DFT results

Formula; Space group; System; experiment; Method; Remark; Result
AlInSc2N4; Cmmm, No. 65; -; -; TPSS; doubtful: it includes the strain energy of another functional's geometry; ΔH_f -1.2 eV atom⁻¹
GaIn3Te2SeS; Cm, No. 8; -; -; PET-OMat-S+D3(BJ) (machine-learned potential); -; incompressibility 24 GPa
AuSr2O4; I4/mmm, No. 139; -; -; MACE-MPA-0 (machine-learned potential); -; "elastic stiffness coefficient c44 41.07 GPa; polycrystalline Poisson's ratio ν (Hill average) 0.296; polycrystalline P-wave velocity 4.716 km s⁻¹; S-wave velocity of the polycrystalline material 2.537 km s⁻¹; elastic-constant Debye temperature T_D 339.6 K"
HfO2 (hafnia); Pca2_1, No. 29; at 2.5 GPa; HfO2 (monoclinic, P21/c) at ambient pressure: smallest direct gap 5.61 eV (powder, 300 K, diffuse reflectance); HSE06; -; computed direct gap E_g,dir 6.318 eV
TlY2CsS4; P-6m2, No. 187; -; -; HLE16; -; "average electronic part of the relative permittivity 4.717; zero-frequency electronic refractive index (directional average) 2.172; Δn (n_e − n_o) -0.091"
AlGa3N4; P-43m, No. 215; +0.8% biaxial strain in the (001) plane; AlGa3N4 (alloy, P63mc): band gap 3.95 eV (film, 106 nm, 300 K, spectroscopic ellipsometry); LDA; -; computed direct gap E_g,dir 2.373 eV
LiO2Cl; Cmcm, No. 63; -; -; LDA; -; "average electronic part of the relative permittivity 2.706; zero-frequency electronic refractive index (directional average) 1.645"
Pd2ScCd2; C2/m, No. 12; -; -; MACE-MPA-0 (machine-learned potential); doubtful; lowest q = 0 optical phonon frequency ν_opt (minus sign if imaginary) 61.70 cm-1
stannite-type copper manganese tin sulfide; -; +1.5% biaxial strain in the (110) plane, other dimensions held; -; PET-OMat-S (machine-learned potential); -; "strain-induced change in total energy 4.277 meV atom⁻¹; average in-plane stress (tensile positive) 2.150 GPa"
Ru4PtAl5; P4/mmm; -; -; PET-OMat-S (machine-learned potential); -; volume 14 Å^3/atom
CdS (cadmium sulphide); R3m, No. 160; +2.25% biaxial strain in the (0001) plane, other dimensions held; unstrained CdS (hexagonal, P63mc): band gap 2.42 eV; DD-RSH-CAM; -; computed direct gap E_g,dir 2.511 eV
Ca4PAsO; I4mm; -; -; PBEsol; without LO-TO splitting; highest optical phonon frequency at Γ 446 cm-1
Pt2WSe4Te2; C2/m, No. 12; -; -; rVV10; -; ΔH_f -0.1 eV atom⁻¹
PbSnSi; P-3m1, No. 164; -; -; MACE-MPA-0 (machine-learned potential); -; "elastic stiffness coefficient c44 10.84 GPa; polycrystalline Poisson's ratio ν (Hill average) 0.400; polycrystalline P-wave velocity 2.906 km s⁻¹; S-wave velocity of the polycrystalline material 1.185 km s⁻¹; elastic-constant Debye temperature T_D 126.5 K"
Al2GaBAs4; P3m1, No. 156; -; -; GFN1-xTB (tight binding); -; "G_Hill 32.44 GPa; VRH-averaged elastic modulus E 85.65 GPa; elastic stiffness coefficient c11 122.3 GPa; elastic stiffness coefficient c12 62.19 GPa; elastic stiffness coefficient c13 43.70 GPa; elastic stiffness coefficient c33 174.7 GPa"
ZnLa2Ca2; Cmcm, No. 63; -; -; r²SCAN+SOC; -; volume 34 Å^3/atom
TiTa2C3; Immm, No. 71; -; -; PBEsol+DMFT; -; "largest long-lived d-shell local moment in the paramagnetic state 0.045 μB; max. instantaneous d moment 1.507 μB; m*/m_band 1.034"
Ni2AgZn; P4/mmm; -; -; MACE-MPA-0 (machine-learned potential); doubtful: it relaxed to a cell whose proportions differ from the given one's by over 8%; incompressibility 129 GPa
TiZr2Se6; C2/m, No. 12; -; -; rVV10; -; "lattice parameter a 13.90 Å; cell parameter along the b axis 3.751 Å; c-axis lattice parameter 8.933 Å; density ρ 5.213 g/cc; mean nearest-neighbour distance 2.652 Å; angle between the a and c axes of the conventional cell 105.6 degrees"
Pb2Mn3Sc; P-3m1, No. 164; -; -; PBEsol+SOC; not the ground state; "electronic density of states near the Fermi level (within about 0.4 eV) 0.925 states/eV per atom; largest local spin magnetic moment μ_spin 2.258 μB; highest atom-resolved orbital moment m_L in absolute value 0.025 μB"
wurtz-stannite CdCu2SiS4; -; +1.5% uniaxial strain along [010], other dimensions held; -; PBEsol; -; lowest q = 0 optical phonon frequency ν_opt (minus sign if imaginary) 51.29 cm-1
SrKAs; F-43m, No. 216; on the lattice of KSrP; -; LDA; -; computed energy gap 1.1 eV
GaZr2C; C2/m, No. 12; -; -; optB88-vdW; -; volume 17 Å^3/atom
In2GaTe2Se; P-3m1; +3% biaxial strain in the (11-20) plane, other dimensions held; -; r2SCAN; -; "mean nearest-neighbour distance 3.024 Å; distance from indium to the closest atom in its first coordination shell 2.997 Å; maximum first-shell In–neighbour separation r_max 3.092 Å"
Al3NiCoRu; P4mm, No. 99; +1% biaxial strain in the (110) plane; -; HSE06; without LO-TO splitting; highest optical phonon frequency at Γ 403 cm-1
chalcopyrite copper gallium diselenide; -; +1.6% uniaxial strain along [100]; unstrained CuGaSe2 (chalcopyrite, I-42d): band gap 1.67 eV (direct); HSE06; -; "computed direct gap E_g,dir 1.335 eV; strain-induced change in total energy 0.951 meV atom⁻¹; tension-positive uniaxial stress 0.871 GPa"
Ag (silver); Fm-3m, No. 225; +1% uniaxial strain along [110]; unstrained Ag (Fm-3m): plasma energy 8.81 eV; TASK; -; "electronic density of states near the Fermi level (within about 0.2 eV) 0.242 states/eV per atom; ⟨v_F⟩ 15.72 10⁵ m/s; polarization-averaged intraband plasma energy 9.659 eV; direction-averaged resistivity scaling figure of merit (ρ_0λ) 8.511 10⁻¹⁶ Ω m²"
Cd3Se2Te; Imm2, No. 44; -; -; r2SCAN; doubtful; static dielectric constant ε_0 10
ZnGa2SnN4; I-4; -; -; r2SCAN; -; harmonic mean of the directional hole effective masses 0.358 m_0
Cu3Al3SiSe8; P-4; -; -; WC; -; m_e* 0.15 m_0
CoGaF6; R-3; -; -; HSE06; -; largest local spin magnetic moment μ_spin 3.345 μB
GeSi2C2Sn; P3m1, No. 156; -; -; HSE06; -; ΔH_f 0.5 eV atom⁻¹